Computed values

triclinic C6H2B2Cl2O4 (P-1), under 4 GPa pressure by r2SCAN+D4 -> atomic volume 10.7 Å³/atom [experiment: C6H2B2Cl2O4 (P-1) at ambient pressure: volume = 13.04 Å³/atom (100 K, diffraction)]
LiNbPt2 (P4/mmm) by LAK -> atomic volume 15.1 Å³/atom
Sb5Se2 (I4/mmm) by optPBE-vdW -> atomic volume 30.3 Å³/atom
TaW7 (C2/m) by HSE06 -> atomic volume 16.0 Å³/atom
Sc2CuAgO4 (C2/m), at 4.5 GPa by PET-MAD-S 1.6 (machine-learned potential) -> atomic volume 12.8 Å³/atom
monoclinic MoPdS4 (P21/c) by r2SCAN -> atomic volume 16.7 Å³/atom
monoclinic molybdenum oxydibromide (MoOBr2) (C2/m), (100)-plane biaxial strain: +3.6% by rev-vdW-DF2 -> atomic volume 22.4 Å³/atom
cubic Rb2AgRuF6 (Fm-3m) by PBEsol -> atomic volume 16.4 Å³/atom
tetragonal Ag6SnSO8 (I41/amd), (110)-plane biaxial strain: +2% by r2SCAN -> atomic volume 14.8 Å³/atom
Sm3VBi5 (P63/mcm) by PBE -> atomic volume 28.5 Å³/atom
D019 Ti3Sn, uniaxial [0001] strain of +0.75% by r2SCAN -> atomic volume 17.9 Å³/atom
orthorhombic CuGaSiSe4 (Aem2) by PBEsol -> atomic volume 22.6 Å³/atom